crystal	symmetry	system	functional	remark	result	experimental value
ZrGeO4	I41/a	Te substituting for Ge, 1 in 4	GW (G0W0@r2SCAN)	-	calculated widest gap near the Fermi level 3.814 eV; calculated gap between filled and empty levels 3.814 eV	-
MgVO3	Cmcm, no. 63	Ga_{V}, 1 out of 6	BEEF-vdW	doubtful	calculated widest gap near the Fermi level 1.397 eV	-
Bi2MnNiO6	P21/c, no. 14	neutral Va_{Ni}, periodic cell with 40 atoms	HISS	-	calculated widest gap near the Fermi level 1.716 eV; calculated gap between filled and empty levels 0.305 eV; net spin moment of the cell 16 μB; largest spin moment on one atom 2.821 μB	-
Pb8Sn2Se5Te5	P1, no. 1	-	hybrid DFT (HSE06)	-	calculated widest gap near the Fermi level 0.635 eV; calculated gap between filled and empty levels 0.635 eV	-
GaAl7As8	Amm2	neutral Al vacancy (site 2 of 4), 64-atom cell	hybrid DFT (HSE06)	-	calculated widest gap near the Fermi level 1.103 eV; net spin moment of the cell 3 μB; largest spin moment on one atom 0.281 μB	-
AuAlS2	P42/m, no. 84	neutral Va_{Al}, periodic cell with 32 atoms	DFT (r2SCAN)	-	calculated widest gap near the Fermi level 2.664 eV; calculated gap between filled and empty levels 0.394 eV	-
ZnAl4GeN6	Cm, no. 8	C_{N} (site 4 of 4), 1 out of 18	r2SCAN+D3(BJ)	-	calculated widest gap near the Fermi level 2.388 eV; calculated gap between filled and empty levels 1.045 eV	-
cadmium diarsenide	I4122, no. 98	Sr_{Cd}, 1 out of 16	DD-RSH-CAM	-	calculated widest gap near the Fermi level 0.998 eV; calculated gap between filled and empty levels 0.998 eV	undoped CdAs2 (I4122): band gap = 1.0 eV (298 K)
skutterudite iridium triarsenide	-	Ru_{Ir}, 1 out of 8	hybrid DFT (HSE06)	-	calculated widest gap near the Fermi level 0.597 eV; calculated gap between filled and empty levels 0.000 eV	-
europium hydride bromide	P4/nmm, no. 129	Na_{Eu}, Na doping level: 12.5%	hybrid DFT (HSE06)	-	calculated widest gap near the Fermi level 2.197 eV; calculated gap between filled and empty levels 0.000 eV; net spin moment of the cell 48 μB; largest spin moment on one atom 6.755 μB	-
tellurium dioxide	P212121, no. 19	-	DFT (r2SCAN)	-	calculated widest gap near the Fermi level 3.458 eV; calculated gap between filled and empty levels 3.458 eV	TeO2 (P41212): band gap = 3.58 eV (powder, 295 K, diffuse reflectance)
CdSiP2	I-42d	Pt substituting for Cd, 1 in 10	DD-r2SCANH	-	calculated widest gap near the Fermi level 1.147 eV; calculated gap between filled and empty levels 1.147 eV	undoped CdSiP2 (I-42d): band gap = 2.2 eV
SnHfGe2O7	C2, no. 5	Ga_{Ge}, Ga doping level: 16.7%	HISS	-	calculated widest gap near the Fermi level 1.842 eV; calculated gap between filled and empty levels 1.746 eV; net spin moment of the cell 1 μB; largest spin moment on one atom 0.247 μB	-
HgZnSSe	Cm, no. 8	N_{S} (next to 1 Hg and 3 Zn), 1 out of 9	hybrid DFT (HSE06)	-	calculated widest gap near the Fermi level 0.581 eV; calculated gap between filled and empty levels 0.000 eV	-
K2CaCdSb2	P-4m2	Bi substituting for Cd, 1 in 4	hybrid DFT (HSE06)	-	calculated widest gap near the Fermi level 0.351 eV; calculated gap between filled and empty levels 0.000 eV	-
In3GaAl2Sb6	P2	Hg substituting for In (site 1 of 2), 1 in 6	hybrid DFT (HSE06)	-	calculated widest gap near the Fermi level 0.651 eV; calculated gap between filled and empty levels 0.000 eV	-